DFT (r2SCAN) gives a Mn atom occupying a vanadium lattice site (Mn_V) (site 1 of 3) in titanium vanadium aluminum nitride Ti5V3Al2N6 (P3m1) (doped with 16.7% manganese) (remark: doubtful: the cells may be in different spin or electronic states, so their differences needn't come from the stated change) a density of states within about 0.4 eV of the Fermi level of 0.459 states/eV per atom.
HSEsol predicts that La3PSe2 (Immm) has a density of states within about 0.2 eV of the Fermi level of 0.360 states/eV per atom.
SevenNet-l3i5 (machine-learned potential) gives PtCu4 intermetallic (I4/mmm) (remark: doubtful: it relaxed to a cell whose proportions differ from the given one's by over 8%) a bulk modulus of 163 GPa.
DFT (r2SCAN) gives Ta2NbHfO8 (Pmmm) a volume of 12.0 Å³/atom.
DD-r2SCANH gives Mg substituting for V in alpha-V2O5 (Pmmn) (1 in 8) (remark: doubtful: the cell's symmetry or starting geometry may have kept it from a lower structure) a calculated widest gap near the Fermi level of 1.660 eV, a calculated gap between filled and empty levels of 1.660 eV, a net spin moment of the cell of 3 μB and a largest spin moment on one atom of 1.927 μB. Experimentally, undoped V2O5 (Pmmn) has a band gap of 2.2 eV.
hybrid DFT (HSE06) predicts that a neutral Sr-on-Pt antisite (5-fold site) in Sr2RuPt3Ge4 (P-4m2) (30-atom cell, from the pure elements) (remark: doubtful: it includes the strain energy of another functional's geometry) has a formation energy of 3.78 eV.
hybrid DFT (HSE06) predicts that a (010)-oriented surface of Au4Cu5Zn intermetallic (C2/m) (t_film = 3.9 Å) has a work function of 4.81 eV.
DFT-PBEsol gives FeCo3Ga2 intermetallic (P4/mmm) an elastic constant C13 of 171.7 GPa, an elastic constant C33 of 264.1 GPa, an elastic constant C44 of 129.5 GPa, a largest spin moment on one atom of 2.815 μB, a Poisson's ratio (Hill average) of 0.317 and a longitudinal speed of sound in a polycrystal of 5.917 km/s.
DFT (r2SCAN) predicts that a neutral Rb-site vacancy (V_Rb) (site 2 of 2) in rubidium lanthanum bismuth selenide Rb2LaBiSe4 (P2/m) (32-atom cell, chemical potentials of the pure elements) has a formation energy of 3.69 eV.
DFT (r2SCAN) predicts that MgHfNiZn intermetallic (F-43m) has a volume of 15.7 Å³/atom.
DFT (r2SCAN) gives a neutral Pd antisite on the Zn site (Pd_Zn) in MgPd2Zn intermetallic (P4/mmm) (supercell size: 32 atoms) a mean outward shift of the defect site's first shell of neighbours of 0.023 Å and a largest shift of a host atom of 0.082 Å.
rev-vdW-DF2 predicts that a (100)-oriented surface of zirconium gold germanide Zr2AuGe2 (P4/mbm) (t_film = 6.8 Å) has a density of states within about 0.2 eV of the Fermi level of 0.789 states/eV per atom.
optB88-vdW gives a Te atom occupying a P lattice site (Te_P) (site 1 of 2) in BaGe7P12 (R-3) (site fraction 1/24) a calculated widest gap near the Fermi level of 0.725 eV and a calculated gap between filled and empty levels of 0.000 eV. In experiments on undoped BaGe7P12 (R-3), the band gap is 1.6 eV (powder, diffuse reflectance).
HISS gives a (100)-oriented surface of PdAg8 intermetallic (I4/mmm) (t_film = 8.6 Å) a work function of 3.99 eV.
DFT-PBEsol predicts that the scandium indium chromium oxide ScIn2CrO6 (R3) has a formation energy of -2.17 eV/atom.
hybrid DFT (HSE06) predicts that MgYNiCu intermetallic (F-43m) has a density of states within about 0.4 eV of the Fermi level of 0.542 states/eV per atom.
r2SCAN+D3(BJ)-ATM predicts that an Ag atom occupying a Rh lattice site (Ag_Rh) (site 1 of 3) in La2Rh4Ge3Si (P-4m2) (site fraction 1/16) has a density of states within about 0.4 eV of the Fermi level of 0.594 states/eV per atom.
TASK gives Li2MnZrSe4 (P2/m) (remark: not the ground state) a density of states within about 0.4 eV of the Fermi level of 0.029 states/eV per atom, a spin polarisation near the Fermi level of 58.56 % and a largest spin moment on one atom of 4.549 μB.
B1WC gives Sb2SeTe2 (P21/m) a calculated widest gap near the Fermi level of 0.804 eV and a calculated gap between filled and empty levels of 0.804 eV. When Sb2SeTe2 (alloy, R-3m) is measured, the band gap is 0.24 eV (300 K, infrared transmission).
WC predicts that a (100)-oriented surface of niobium tungsten silicide Nb2WSi2 (P4/mbm) (t_film = 13.1 Å) has a density of states within about 0.2 eV of the Fermi level of 0.492 states/eV per atom.
DFT (r2SCAN) gives a neutral H interstitial in V5GaB2 (I4/mcm) (32-atom cell, from the pure elements) a formation energy of -0.97 eV.
HISS+SOC gives the scandium silver telluride ScAgTe2 (P-421m) a calculated band gap of 1.19 eV.
r2SCAN+D3(BJ) gives an atomically thin sheet of At2Br (C2) (layer count 1) a calculated band gap of 1.29 eV.
optPBE-vdW predicts that Ta3W4Mo intermetallic (P4/mmm) has a calculated band gap of 0.00 eV.
HISS gives a (100)-oriented surface of B5P2AsSb2 (C2) (t_film = 15.3 Å) a calculated smallest direct gap of 1.022 eV.
r2SCAN+rVV10 predicts that Re2WNi12 (I4/m) has a formation energy of -0.04 eV/atom.
PBEsol+DMFT predicts that MnPd5Bi (P4/mmm) has a largest lasting moment of a d shell in the paramagnet of 4.133 μB and a largest instantaneous moment of a d shell of 4.207 μB.
hybrid DFT (HSE06) predicts that a (001)-oriented surface of magnesium yttrium fluoride MgY2F8 (C2/m) (t_film = 12.9 Å) has an ionization energy of 9.44 eV.
DFT (r2SCAN) gives a neutral native Ir interstitial (Ir_i) in iridium copper oxide Ir4Cu3O12 (Im-3) (supercell size: 38 atoms) a density of states within about 0.4 eV of the Fermi level of 0.604 states/eV per atom.
optB86b-vdW gives SnGeSi4 (I-4m2) a hole mass (harmonic mean over directions) of 0.155 m_e.
DFT (r2SCAN) gives a (11-20)-oriented surface of hexagonal Ni3N (t_film = 9.1 Å) a surface energy of 2.03 J/m2.
DFT (r2SCAN) predicts that LiCdInTeSe2 (P1) has a hole mass (harmonic mean over directions) of 0.384 m_e, a shear modulus (Hill average) of 14.12 GPa, a Young's modulus (Hill average) of 37.22 GPa, an energy of mixing from LiCdInSe3 and LiCdInTe3 in the Cm structure of 1.345 meV/atom, a Poisson's ratio (Hill average) of 0.318 and a longitudinal speed of sound in a polycrystal of 3.278 km/s.